We ran GGA-PBEsol on CdInTeSe [P4/mmm, No. 123] (+1.5% axial strain in the [110] direction) and found that its volume is 25.7 Å³/atom.
Experiment gives unstrained LiGaO2 (orthorhombic, Pna21) a band gap of 5.6 eV. When LiGaO2 (lithium gallate) [P4/mmm, No. 123] (-1.6% axial strain in the [001] direction) is calculated with LAK, the calculated smallest direct gap is 2.293 eV.
We ran MACE-MPA-0+D3(BJ) (machine-learned potential) on TiSnSi2O8 [C2, No. 5] and found that its shear modulus (Hill average) is 7.88 GPa, its Young's modulus (Hill average) is 20.83 GPa, its Poisson's ratio (Hill average) is 0.321, its longitudinal speed of sound in a polycrystal is 3.322 km/s, its transverse speed of sound in a polycrystal is 1.704 km/s and its elastic Debye temperature is 217.3 K.
We ran DFT-LDA on ScGaO3 [I4/mcm, No. 140] and found that its calculated band gap is 2.47 eV.
We ran PET-OMat-S+D3(BJ) (machine-learned potential) on Ge3Hf3N8 [Pm, No. 6] and found that its formation energy is -0.81 eV/atom.
As measured, unstrained SiO2 (P3221) has a highest zone-centre phonon of 1157 cm⁻¹ (1.5 K, infrared reflectivity fit). When quartz (silica) [P3221, No. 154] (-1% axial strain in the [0001] direction) is calculated with GGA-PBEsol (remark: without LO-TO splitting), the highest zone-center phonon frequency is 1138 cm-1.
We ran PBE+rVV10L on Al4Se3S [P3m1, No. 156] (+2.4% biaxial strain in (0001), no Poisson relaxation) and found that its calculated smallest direct gap is 1.672 eV.
When KCrO2 (R-3m) is measured, the volume is 11.97 Å³/atom (diffraction). We ran GGA-PBEsol on KCrO2 [C2/m] and found that its volume is 11.7 Å³/atom.
We ran LAK on Ga4As3Bi [Pmm2, No. 25] (biaxially strained by +1.5% in the (001) plane) and found that its density of states within about 0.2 eV of the Fermi level is 0.005 states/eV per atom.
We ran GGA-PBE on SiGe [Imm2, No. 44] (lattice parameters set to SiSn values) and found that its bulk modulus is 16 GPa.
We ran GGA-PBEsol on In2AlN3 [Imm2, No. 44] (-3.6% axial strain in the [001] direction) and found that its lattice constant a is 3.407 Å, its lattice constant b is 10.30 Å, its lattice constant c is 4.615 Å, its density is 6.123 g/cm³, its mean distance to the nearest neighbour is 1.978 Å and its shortest distance from Al to its first shell of neighbours is 1.883 Å.
When Pd2GeSi [Pmc21, No. 26] (+1% axial strain in the [001] direction) is calculated with MACE-MPA-0 (machine-learned potential), the energy relative to the unstrained cell is 0.651 meV/atom and the uniaxial stress, positive in tension is 1.331 GPa.